Mn5Pt4Au [P4/mmm], spins alternating (100) planes
functional: hybrid DFT (HSE06)
calculated energy band gap: 0.00 eV

Co2NiCu [#11], +3% strain along [100], no Poisson relaxation
functional: hybrid DFT (HSE06)
calculated energy band gap: 0.00 eV

RhAgP2O8 [#12], under biaxial strain of +1% in the (001) plane
functional: DFT (r2SCAN)
calculated energy band gap: 0.00 eV

MgIn2N [P63/mmc]
functional: MVS
calculated energy band gap: 0.00 eV

LaTeSe2O [#129], under biaxial strain of +0.75% in the (001) plane
functional: hybrid DFT (HSE06)
calculated energy band gap: 0.00 eV

C4H6Cl10Ge4 [#2]
functional: HSE06+D3
calculated energy band gap: 5.36 eV

Hf2TiSe6 [C2/m], +0.5% uniaxial strain along [010]
functional: DFT (LDA)
calculated energy band gap: 0.00 eV

ZrSiS [P4/nmm]
functional: DFT (r2SCAN)
calculated energy band gap: 0.00 eV
experiment: band gap = 0 eV (tetragonal layered, metallic, no gap)

NaLuTe2 [#156], P3m1 configuration, 38% heteroatomic pairs
functional: hybrid DFT (HSE06)
calculated energy band gap: 0.00 eV

Co2NiAl3 [#123]
functional: TM
calculated energy band gap: 0.00 eV

Sn4Ge5Si5 [#160], under biaxial strain of +1% in the (0001) plane
functional: DFT-PBEsol
calculated energy band gap: 0.00 eV

InGaTe2 [#23], pressurized to 1 GPa
functional: hybrid DFT (HSE06)
calculated energy band gap: 0.28 eV

Nb2WTiO8 [Cmmm]
functional: PBEsol+DMFT
calculated energy band gap: 0.00 eV

Zn7HgSe7Te [#156], -1% uniaxial deformation along [0001]
functional: DFT-PBEsol
calculated energy band gap: 0.24 eV

AlB3As4 [R3m]
functional: hybrid DFT (HSE06)
calculated energy band gap: 0.75 eV

Cu2ScInS4 [#17]
functional: DFT-PBEsol
calculated energy band gap: 0.90 eV